formula & space group & system & method & remark & result & lab value \\
\hline
NbSi$_{2}$ & Cmcm, No. 63 & - & r2SCAN-L & - & average DOS within approximately ±0.2 eV of the Fermi level 0.408 states/eV per atom & - \\
Ni2AuCd & P4/mmm & -0.5% uniaxial strain along [100] & r²SCAN & - & average DOS within approximately ±0.2 eV of the Fermi level 1.012 states/eV per atom; mean Fermi velocity ⟨v$_{F}$⟩ 2.850 10⁵ m/s; E$_{strained}$ − E$_{unstrained}$ 0.164 meV per atom; applied uniaxial stress (σ > 0 for tension) -0.366 GPa & - \\
Sn4Se3Te & Cmmm & - & HSE12 & - & V/N 28.5 Å³/atom & - \\
Ga$_{7}$P$_{3}$As$_{4}$ & R3m, No. 160 & - & GGA-PBEsol & - & formation energy -0.35 eV atom⁻¹ & - \\
MoNi2Al & P4/mmm & - & MACE-MPA-0 (machine-learned potential) & - & formation energy -0.32 eV atom⁻¹ & - \\
BaMgBiH & P3m1 & - & r2SCAN-L & - & theoretical band gap 1.75 eV & - \\
Al$_{4}$As$_{3}$Sb & Pmm2, No. 25 & (001) in-plane biaxial strain of +1% & DFT-LDA & - & theoretical direct gap E$_{g}$,dir 0.802 eV & - \\
Sc3Ni2Zn & P4/mmm & - & r²SCAN & - & min. optical phonon freq. at Γ (imag. as negative) 93.67 cm^-1 & - \\
LuScB$_{2}$O$_{6}$ & R-3, No. 148 & uniaxial [0001] strain of +0.5% & CAM-B3LYP & - & min. optical phonon freq. at Γ (imag. as negative) 142.8 cm^-1 & - \\
ZrTi2B2 & I4/mmm & - & GGA-PBEsol & - & V/N 12.5 Å³/atom & - \\
Hf$_{2}$VTiN$_{4}$ & Pmm2, No. 25 & - & GGA-PBEsol & - & V/N 10.3 Å³/atom & - \\
SrAl$_{4}$S$_{7}$ & C2/c, No. 15 & under uniaxial strain of +2% in the [010] direction, other dimensions fixed & GGA-PBEsol & - & min. optical phonon freq. at Γ (imag. as negative) 29.24 cm^-1; direction-averaged optical dielectric constant 4.594; n$_{∞}$ (orientational average) 2.143 & - \\
In$_{2}$SnTe$_{5}$ & P1, No. 1 & - & HSE & - & theoretical band gap 0.68 eV & - \\
half-Heusler YPtSb & - & - & PET-OMAD-S (machine-learned potential) & - & V/N 23.2 Å³/atom & volume 23.05 Å³/atom (diffraction) \\
CaAg$_{4}$P$_{2}$ & R-3m, No. 166 & - & GGA-PBEsol & - & bulk modulus B 81 GPa & - \\
Ba2ScVO6 & Fm-3m & - & r²SCAN & without LO-TO splitting & highest Γ-point phonon frequency 758 cm^-1 & - \\
Sr$_{2}$PdPtPb$_{6}$ & Amm2, No. 38 & - & r²SCAN & - & average DOS within approximately ±0.2 eV of the Fermi level 0.387 states/eV per atom & - \\
RbCrS$_{2}$ & R3m, No. 160 & (10-10) in-plane biaxial strain of +1% & GGA-PBEsol & - & min. optical phonon freq. at Γ (imag. as negative) 82.38 cm^-1 & - \\
PNS & I2$_{1}$2$_{1}$2$_{1}$, No. 24 & - & DFT-LDA & - & min. optical phonon freq. at Γ (imag. as negative) 98.11 cm^-1; direction-averaged optical dielectric constant 5.388; n$_{∞}$ (orientational average) 2.321 & - \\
InSn & P4/mmm & +2% uniaxial strain along [100], other dimensions held & SevenNet-0 (machine-learned potential) & - & min. optical phonon freq. at Γ (imag. as negative) 15.89 cm^-1 & - \\
AuInSe$_{4}$ & C2/m, No. 12 & - & HSE & doubtful: it relaxed to a cell whose proportions differ from the given one's by over 8% & average DOS within approximately ±0.2 eV of the Fermi level 0.131 states/eV per atom; G$_{VRH}$ 14.33 GPa; E$_{VRH}$ 36.98 GPa; ν$_{VRH}$ 0.290; polycrystalline longitudinal sound velocity 2.647 km s⁻¹; polycrystalline shear wave velocity 1.439 km s⁻¹ & - \\
Ti$_{3}$Ge & Pm-3m, No. 221 & - & GGA-PBEsol & - & bulk modulus B 135 GPa & - \\
TiPtCoAl & F-43m, No. 216 & - & r²SCAN & not the ground state & V/N 14.0 Å³/atom & - \\
Ag4 As1 Cu1 Ga1 & P4/mmm, #123 & - & r²SCAN & - & crystal density 8.694 g/cm^3; mean nearest-neighbor separation 2.711 Å; average of the 11 shortest interatomic distances from the Ag site 2.879 Å & - \\